- L12 NbZn3: GGA-PBE density of states within about 0.2 eV of the Fermi level 0.359 states/eV per atom, mean Fermi velocity 5.361 10⁵ m/s, shear modulus (Hill average) 72.79 GPa, Young's modulus (Hill average) 182.3 GPa, elastic constant C11 193.9 GPa, elastic constant C12 87.22 GPa
- Ru2Ni (space group P-3m1): PW91 density of states within about 0.2 eV of the Fermi level 1.433 states/eV per atom, mean Fermi velocity 3.588 10⁵ m/s
- HfSTe, two-dimensional crystal, biaxial strain ε∥ = +2%: DFT-LDA density of states within about 0.2 eV of the Fermi level 0.197 states/eV per atom, energy relative to the unstrained cell 5.276 meV/atom, mean in-plane stress, positive in tension 1.352 N/m
- Au2InSb (space group P2_1/m): GGA-PBE density of states within about 0.2 eV of the Fermi level 0.435 states/eV per atom
- orthorhombic zinc monoantimonide, ε_[100] = -1%, uniaxial: r²SCAN volume 24.3 Å³/atom [lab value: unstrained ZnSb (Pbca): volume 24.41 Å³/atom (diffraction)]
- ordered Hf0.25Ti0.75O2 (space group P2/m): GGA-PBE lattice constant a 4.696 Å, lattice constant b 3.051 Å, lattice constant c 9.401 Å, density 5.548 g/cm³, mean distance to the nearest neighbour 1.992 Å, β of the conventional cell 90.11 °
- ordered Ga0.5Al0.5Te, two-dimensional crystal, biaxial strain ε∥ = +0.8%: r²SCAN theoretical smallest direct gap 2.650 eV
- SnFe3Ge2 (space group P-6m2), moments aligned ferromagnetically: GGA-PBEsol formation energy -0.11 eV/atom
- AuAlSTe (space group R3m): PBE+D3(BJ) lattice constant a 4.209 Å, lattice constant c 19.86 Å, density 6.272 g/cm³, mean distance to the nearest neighbour 2.386 Å
- MgZn2Se3 (space group P3m1): SevenNet-l3i5 (machine-learned potential) elastic constant C44 14.42 GPa, Poisson's ratio (Hill average) 0.343, longitudinal speed of sound in a polycrystal 4.110 km/s, transverse speed of sound in a polycrystal 2.008 km/s, elastic Debye temperature 230.3 K
- MoTa2 (space group P-3m1): PET-OMat-S (machine-learned potential) volume 17.4 Å³/atom
- NaCuO (space group I4/mmm), -1% biaxial strain in the (001) plane: MACE-MPA-0 (machine-learned potential) volume 15.5 Å³/atom [lab value: unstrained NaCuO (I4/mmm): volume 15.27 Å³/atom (diffraction)]
- tin (space group Ia-3): SCAN (remark: doubtful: it includes the strain energy of another functional's geometry) energy relative to the P63/mmc structure 80.65 meV/atom
- Cr2SbTe (space group P-6m2), +2.4% biaxial strain in the (0001) plane: AM05 volume 20.4 Å³/atom
- Ge4SSeTe2, sheet: GGA-PBE (remark: doubtful) electron affinity 3.85 eV
- InAgSe (space group P4/mmm): optB86b-vdW (remark: doubtful) density of states within about 0.2 eV of the Fermi level 0.487 states/eV per atom, mean Fermi velocity 5.474 10⁵ m/s
- CdSn5O6 (space group Cmm2): DFT-LDA volume 16.3 Å³/atom
- LuInGa2O6 (space group P-3m1), constrained to the ScInGa2O6 lattice: r²SCAN theoretical smallest direct gap 2.652 eV
- ordered Ga0.75Al0.25N (space group P3m1): CHGNet 0.3.0 (machine-learned potential) volume 11.4 Å³/atom
- WTeO6 (space group P4/mmm), P = 15 GPa: DFT-LDA volume 12.7 Å³/atom
- Sc2Ge2Te5 (space group P-3m1): GLLB-SC electron effective mass 0.49 m_e
- Ca2ZrFeO6 (space group Fm-3m), constrained to the Sr2ZrFeO6 lattice: r²SCAN magnetic moment 0.20 μB/atom
- Li4CuCoO4 (space group P2/m), +0.5% biaxial strain in the (001) plane: RPBE largest spin moment on one atom 1.037 μB
- wurtzite magnesium telluride, ε_biax = -0.75% in the (0001) plane: optB88-vdW electron effective mass 0.18 m_e